DFT results

compound & space group & case & functional & remark & ΔEf [eV/atom] & lab value \\
\hline
Bi2Se3 & - & atomically thin sheet & PBE+D4 & - & -0.29 & - \\
HfZrTi2Ge4 & Pmm2 & 2 + 2 superlattice & DFT (LDA) & - & -0.58 & - \\
In2NAs & P3m1, No. 156 & - & MACE-MPA-0 (machine-learned potential) & - & 0.08 & - \\
Hf4CN3 & C2/m, No. 12 & - & optB86b-vdW & - & -1.80 & - \\
Fe3Ni & P4/mmm & - & DFT-PBEsol & - & 0.05 & - \\
AgCu3Ni2Al2 & Pmm2, No. 25 & - & DFT (LDA) & doubtful: it includes the strain energy of another functional's geometry & -0.20 & - \\
ordered Sr0.5Ca0.5CoO2 & P4/mmm, No. 123 & (1+1) SL & DFT-PBE & - & -1.84 & - \\
Pb2Cd2Se2TeS & Pm & 1 + 1 superlattice & DFT (LDA) & - & -0.44 & - \\
Mg2Pt2TlHgSi2 & P3m1, No. 156 & (2+2) SL & DFT-PBE & - & -0.34 & - \\
NiRuSi4 & P4/nmm, No. 129 & (2+2) SL & DFT-PBE & doubtful: it includes the strain energy of another functional's geometry & -0.31 & - \\
Pb5SnS6 & C2/m & - & DFT-r2SCAN & - & -0.63 & - \\
Sc2TaNbAuAg & Cm, No. 8 & (2+2) SL & SevenNet-0 (machine-learned potential) & - & -0.21 & - \\
YFeNi3Pt & P-6m2, No. 187 & - & MACE-MPA-0 (machine-learned potential) & - & -0.36 & - \\
Heusler TiCo2Sn & Fm-3m, No. 225 & - & PET-OMat-S (machine-learned potential) & - & -0.38 & formation enthalpy -154 kJ/mol (powder, 298 K, high-temperature direct synthesis calorimetry) \\
ordered PdNiSe0.5S0.5Te & P3m1, No. 156 & (1+1) SL & PBE+D2 & doubtful: it includes the strain energy of another functional's geometry & -0.17 & - \\
ordered CsCaBr1.5Cl1.5 & P-3m1, No. 164 & (2+2) SL & PET-OMAD-S+D3(BJ) (machine-learned potential) & - & -2.32 & - \\
PtSeTe & P3m1 & - & PBE+D3(BJ) & - & -0.38 & - \\
Ti2AgLi & P4mm & - & MACE-MPA-0 (machine-learned potential) & - & -0.04 & - \\
Ti2TaCrC2 & P63/mmc & - & PET-OMat-S (machine-learned potential) & - & -0.48 & - \\
Hf2TiSnC2O2 & Pm, No. 6 & (1+1) SL & DFT-PBEsol & - & -1.33 & - \\
Li2CuAgF4 & P-3m1, No. 164 & (2+2) SL & DFT-PBE & - & -2.02 & - \\
ordered Mg0.5Zn0.5O & P3m1, No. 156 & - & DFT-PBEsol & - & -2.10 & - \\
Bi2Te3 & - & atomically thin sheet & r2SCAN+D3(BJ) & doubtful: it includes the strain energy of another functional's geometry & -0.20 & - \\
La2Pt4AlGeSi2 & P4mm, No. 99 & (1+1) SL & MACE-MPA-0 (machine-learned potential) & - & -1.09 & - \\
NbWS2Se2 & Pm & - & PBE+D3(BJ) & - & -0.87 & - \\
Ba3PBi & P6_3/mmc, No. 194 & - & DFT-PBE & - & -0.86 & - \\
ZrMoN2 & P-6m2, No. 187 & - & PET-MAD-S 1.6 (machine-learned potential) & - & -1.03 & - \\
LaAg2 & P6/mmm & - & AM05 & - & -0.26 & - \\
Ga3AlN2SbP & Cm, No. 8 & (1+1) SL & DFT (LDA) & doubtful: it includes the strain energy of another functional's geometry & -0.26 & - \\
ordered HfSSe0.5Te0.5 & Cm, No. 8 & - & DFT-r2SCAN & doubtful: it includes the strain energy of another functional's geometry & -1.53 & - \\
Mo4NiPtAg2 & Pmm2, No. 25 & (1+1) SL & MACE-MPA-0 (machine-learned potential) & - & 0.23 & - \\
Li2CuHgSb2 & P3m1, No. 156 & (1+1) SL & DFT-PBEsol & - & -0.30 & - \\